DFT results

B3LYP run on tetragonal CsPb₂Br₅ finished: calculated minimum direct band gap = 4.42 eV
PBE0 run on Ag2PdO2 (Immm), on the r2SCAN structure finished: calculated minimum direct band gap = 2.99 eV
r2SCAN0 run on La₄FeSb₂Se₁₀ (Pbcm) finished: calculated minimum direct band gap = 2.75 eV
HSE06 run on marcasite-type OsAs₂, geometry: r2SCAN finished: calculated minimum direct band gap = 1.60 eV
r2SCAN run on zincblende MgS finished: calculated minimum direct band gap = 4.12 eV
LC-ωPBE run on franklinite (ZnFe₂O₄), structure from r2SCAN with a Hubbard U correction finished: calculated minimum direct band gap = 8.13 eV [expt.: smallest direct gap = 2.3 eV (spinel, optical)]
CAM-B3LYP run on rhombohedral Sb₂Te₃ (R3̄m), geometry: r2SCAN-rVV10 finished: calculated minimum direct band gap = 2.26 eV
HSE06 run on Tl₂TeI₆ (P2₁/c) finished: calculated minimum direct band gap = 2.48 eV [expt.: optical gap = 1.47 eV (optical)]
HSE06+D3 run on Sr₂ZnSn₂OS₆ (P4̄2₁m) finished: calculated minimum direct band gap = 3.26 eV [expt.: band gap = 3.52 eV]
MS2 run on Ba₂GaSe₄ (P2₁/c) finished: calculated minimum direct band gap = 1.47 eV [expt.: band gap = 1.63 eV (UV/vis/NIR diffuse reflectance)]
PBE run on Sr(OH)2 (Pnma) finished: calculated minimum direct band gap = 4.21 eV
r2SCAN0 run on szomolnokite (FeSO4·H2O) (C2/c) finished: calculated minimum direct band gap = 5.74 eV